DFT results

As measured, BaSnO3 (Pm-3m) has a band gap of 3.1 eV (perovskite). cubic BaSnO3 (Pm-3m, No. 221) was studied in PBEsol0, where its calculated widest band gap in the vicinity of the Fermi level equals 2.723 eV and its calculated HOMO-LUMO gap equals 2.723 eV. Sc3In2N5 (Immm) was studied in DFT (LDA), where its calculated widest band gap in the vicinity of the Fermi level equals 1.021 eV and its calculated HOMO-LUMO gap equals 1.021 eV. Sc2InGaO6 (R3, No. 146) was studied in DFT-HSE06, where its calculated widest band gap in the vicinity of the Fermi level equals 4.936 eV and its calculated HOMO-LUMO gap equals 4.936 eV. In experiments on undoped CuAl0.5Ga0.5O2 (alloy, R-3m), the band gap is 2.84 eV (optical absorption). Si_Ga in Cu2GaAlO4 (P-3m1, No. 164) (1 in 4) was studied in DFT-PBEsol, where its calculated widest band gap in the vicinity of the Fermi level equals 1.090 eV and its calculated HOMO-LUMO gap equals 0.000 eV. Experiment gives undoped AlN (P63mc) a band gap of 6.0 eV (direct). Within PW91, O_N in w-AlN (1 in 18) is found to have a calculated widest band gap in the vicinity of the Fermi level of 3.800 eV and a calculated HOMO-LUMO gap of 0.000 eV. Neutral Va_Cl in antiperovskite Li3OCl (40-atom cell) was studied in LDA (VWN), where its calculated widest band gap in the vicinity of the Fermi level equals 2.475 eV and its calculated HOMO-LUMO gap equals 0.018 eV. Within PBE0, neutral In_Sc (site 2 of 2) in YInSc4N6 (Cmmm, No. 65) (24-atom cell) is found to have a calculated widest band gap in the vicinity of the Fermi level of 2.368 eV and a calculated HOMO-LUMO gap of 2.368 eV. Neutral Va_S (next to 3 Tl) in TlGaSSe (P3m1, No. 156) (32-atom cell) was studied in HSE03, where its calculated widest band gap in the vicinity of the Fermi level equals 0.732 eV and its calculated HOMO-LUMO gap equals 0.732 eV. A two-dimensional structure of MoTe2 was studied in DFT-HSE06, where its calculated widest band gap in the vicinity of the Fermi level equals 1.582 eV and its calculated HOMO-LUMO gap equals 1.582 eV. A neutral H vacancy in NaHS (P21/m) (36-atom cell) was studied in DFT (LDA), where its calculated widest band gap in the vicinity of the Fermi level equals 2.756 eV and its calculated HOMO-LUMO gap equals 0.000 eV. Measurements on Al0.5In0.5P (alloy, F-43m) find a smallest direct gap of 2.61 eV (film, 6e+17 carriers per cm³, p-type cladding layer in laser structure, photoreflectance). InAlP2 (P-4m2, No. 115) was studied in PBE+D3(BJ), where its calculated widest band gap in the vicinity of the Fermi level equals 1.552 eV and its calculated HOMO-LUMO gap equals 1.552 eV. Within HSE06@PBE, neutral S_W (next to 5 S and 1 Se) in a sheet of W2MoS5Se (27-atom cell) is found to have a calculated widest band gap in the vicinity of the Fermi level of 0.540 eV and a calculated HOMO-LUMO gap of 0.540 eV. Ge3Si3N8 (Cc, No. 9) was studied in DFT (LDA), where its calculated widest band gap in the vicinity of the Fermi level equals 3.197 eV and its calculated HOMO-LUMO gap equals 3.197 eV. Within B3LYP, Sb_Mg in MgCdSSe (P3m1, No. 156) (1 in 9) is found to have a calculated widest band gap in the vicinity of the Fermi level of 1.769 eV, a calculated HOMO-LUMO gap of 0.246 eV, a total magnetic moment per cell of 1 μ_B and a largest atomic spin magnetic moment of 0.029 μ_B. When undoped Bi2Se2Te (alloy, R-3m) is measured, the band gap is 0.25 eV (ARPES at 10-80 K). Neutral Bi_Se in skippenite (Bi2Se2Te) (R-3m, No. 166) (35-atom cell) was studied in DFT-HSE06, where its calculated widest band gap in the vicinity of the Fermi level equals 0.579 eV, its calculated HOMO-LUMO gap equals 0.157 eV and its largest atomic spin magnetic moment equals 0.131 μ_B. Ga3Al3As2Sb4 (P1, No. 1) was studied in DFT (LDA), where its calculated widest band gap in the vicinity of the Fermi level equals 0.317 eV and its calculated HOMO-LUMO gap equals 0.317 eV. HfZrSi2O8 (I-4m2, No. 119) was studied in r²SCAN0, where its calculated widest band gap in the vicinity of the Fermi level equals 7.833 eV and its calculated HOMO-LUMO gap equals 7.833 eV. When undoped Ga2O3 (β, C2/m) is measured, the band gap is 4.6 eV. Within DFT-r2SCAN, neutral O_i in β-Ga2O3 (30-atom cell) is found to have a calculated widest band gap in the vicinity of the Fermi level of 2.814 eV and a calculated HOMO-LUMO gap of 2.814 eV. Experiment gives undoped BiOBr (P4/nmm) a band gap of 2.75 eV. A neutral Bi vacancy in tetragonal BiOBr (P4/nmm) (24-atom cell) was studied in rSCAN, where its calculated widest band gap in the vicinity of the Fermi level equals 2.731 eV and its calculated HOMO-LUMO gap equals 0.000 eV. S_I in Cs2PtIBr3 (Amm2, No. 38) (1 in 4) was studied in r²SCANh (remark: doubtful), where its calculated widest band gap in the vicinity of the Fermi level equals 1.440 eV. Within revPBE, Zr_Y in YScF6 (Fm-3m, No. 225) (1 in 4) is found to have a calculated widest band gap in the vicinity of the Fermi level of 6.185 eV and a calculated HOMO-LUMO gap of 0.000 eV. When undoped GaP (phase not stated) is measured, the band gap is 2.3 eV (indirect, approximate). Si_Ga in GaP (I-4m2, No. 119) (under +1.2% of biaxial strain in the (001) plane, 1 in 16) was studied in DFT-PBE, where its calculated widest band gap in the vicinity of the Fermi level equals 1.303 eV and its calculated HOMO-LUMO gap equals 0.000 eV. Cr_Pt in Cs2PtH6 (Fm-3m, No. 225) (1 in 4) was studied in DFT-PBEsol, where its calculated widest band gap in the vicinity of the Fermi level equals 2.121 eV and its calculated HOMO-LUMO gap equals 0.000 eV. Within DFT-PBE, I_Se in SnPtS3Se (P3m1, No. 156) (under -0.8% of biaxial strain in the (0001) plane (on the ordered crystal's own axes), 1 in 4) is found to have a calculated widest band gap in the vicinity of the Fermi level of 0.552 eV and a calculated HOMO-LUMO gap of 0.000 eV. Neutral Sn_i in SnMoS4 (P-6m2, No. 187) (24-atom cell) was studied in DFT-HSE06, where its calculated widest band gap in the vicinity of the Fermi level equals 0.409 eV and its calculated HOMO-LUMO gap equals 0.000 eV. Ge3Si5 (Pmm2) was studied in vdW-DF-C09, where its calculated widest band gap in the vicinity of the Fermi level equals 0.385 eV and its calculated HOMO-LUMO gap equals 0.385 eV. Experimentally, InN (P63mc) has a band gap of 0.7 eV (photoluminescence). Within HSE03, wurtzite InN (P6_3mc, No. 186) is found to have a calculated widest band gap in the vicinity of the Fermi level of 0.458 eV and a calculated HOMO-LUMO gap of 0.458 eV. Neutral Ni_Se in Cs2Ni3Se4 (Fmmm, No. 69) (36-atom cell) was studied in DFT-PBE, where its calculated widest band gap in the vicinity of the Fermi level equals 0.540 eV and its calculated HOMO-LUMO gap equals 0.540 eV. Within DFT-HSE06, VCoNiSi3 (R3m, No. 160) is found to have a calculated widest band gap in the vicinity of the Fermi level of 0.736 eV and a calculated HOMO-LUMO gap of 0.736 eV. Within DFT-PBE, Ge_Si in PbSi2C3 (Imm2, No. 44) (1 in 10) is found to have a calculated widest band gap in the vicinity of the Fermi level of 0.816 eV and a calculated HOMO-LUMO gap of 0.816 eV. Within DFT-HSE06, YSc2AlN4 (R3m) is found to have a calculated widest band gap in the vicinity of the Fermi level of 1.169 eV and a calculated HOMO-LUMO gap of 1.169 eV. Neutral Lu_i in LuScSi2O7 (C2, No. 5) (33-atom cell) was studied in r²SCAN+rVV10, where its calculated widest band gap in the vicinity of the Fermi level equals 3.828 eV and its calculated HOMO-LUMO gap equals 0.430 eV.